First-principles data

Mn2CoFe3 (C2/m), under biaxial strain of +1.6% in the (001) plane, other dimensions fixed
functional: HSEsol
theoretical band gap: 0.00 eV

MoTaCr2C4 (Cm)
functional: r²SCAN
theoretical band gap: 0.00 eV

Ti4CaSrO10 (P1), ε_biax = -2% in the (100) plane
functional: HSE12
theoretical band gap: 5.10 eV

PdV3N (Pm-3m)
functional: r²SCAN
theoretical band gap: 0.00 eV

MgB4 (Pnma), ε_biax = +2.4% in the (100) plane
functional: M06-HF
theoretical band gap: 3.95 eV

Mg2PN3 (Cmc2_1)
functional: PBE0
theoretical band gap: 5.86 eV
lab value: band gap = 5.0 eV (powder, diffuse reflectance)

Pb2GeHgTe4 (Cmmm)
functional: HSE06
theoretical band gap: 0.00 eV

GaTlSSe (P6_3mc), uniaxial strain ε = +2.4% along [11-20]
functional: HSE06+D3
theoretical band gap: 0.83 eV

Au2Rh2Pb4CN (I4/mmm)
functional: OFR2
theoretical band gap: 0.00 eV

VSiC2 (P3m1), uniaxial strain ε = +1% along [11-20]
functional: HSE12s
theoretical band gap: 0.00 eV

Cd3HgSe2Te2 (R3m)
functional: r2SCANh
theoretical band gap: 0.71 eV

ZrWCSi (R3m)
functional: r²SCAN
theoretical band gap: 0.00 eV

Y4Au3Sb (I4/mmm), on the lattice of Ca4Au3Sb
functional: HSE12s
theoretical band gap: 0.00 eV

RhNiAgCl6 (P-31m)
functional: M05-2X
theoretical band gap: 5.38 eV

TiP (I4_1md)
functional: HSE06
theoretical band gap: 0.00 eV

AgCu3Ge2S4Se2 (P1)
functional: HSE06
theoretical band gap: 1.30 eV

Mn2GeBr6 (P-31m), ordering with P-31m symmetry, 33% of pairs unlike
functional: revM06
theoretical band gap: 5.22 eV

Cs3H2F (Cmcm)
functional: r²SCAN
theoretical band gap: 3.01 eV

AlFeNaH6 (P312)
functional: PBEsol
theoretical band gap: 1.27 eV

YbOCl (R-3m), uniaxial strain ε = -1% along [11-20]
functional: HSE06+D3
remark: 4f levels left out
theoretical band gap: 6.07 eV

PbMg2SrTe4 (P2/m)
functional: HSE12s
theoretical band gap: 1.20 eV

Ta3Zr2CN4 (P3m1), on the lattice of Ta3Nb2CN4
functional: HSE06
theoretical band gap: 0.00 eV

SnGe7C2 (I-4m2)
functional: GFN1-xTB (tight binding)
theoretical band gap: 0.00 eV

Mo2O2ICl7 (P1), ε_biax = -0.75% in the (100) plane
functional: TPSSh
theoretical band gap: 1.17 eV

ScBiS3 (R3c), +2% biaxial strain in the (0001) plane
functional: HSE06
theoretical band gap: 2.57 eV

AlScY2N4 (C2/m)
functional: PBEsol
theoretical band gap: 0.20 eV

TiCl2 (Fmm2)
functional: rVV10
theoretical band gap: 0.74 eV

ZrBaSe3 (I4/mcm)
functional: r²SCAN
theoretical band gap: 0.98 eV

MoTiSe4 (Cm)
functional: HSE06+D3(BJ)
theoretical band gap: 0.00 eV

Sn2Cu2Ca (I4/mmm)
functional: LDA
theoretical band gap: 0.00 eV

C10H4Cl2N2S (P-1), at 3 GPa
functional: LDA
theoretical band gap: 1.30 eV

Al3Np (Pm-3m), uniaxial strain ε = +1.5% along [110]
functional: LDA+SOC
remark: not the ground state
theoretical band gap: 0.00 eV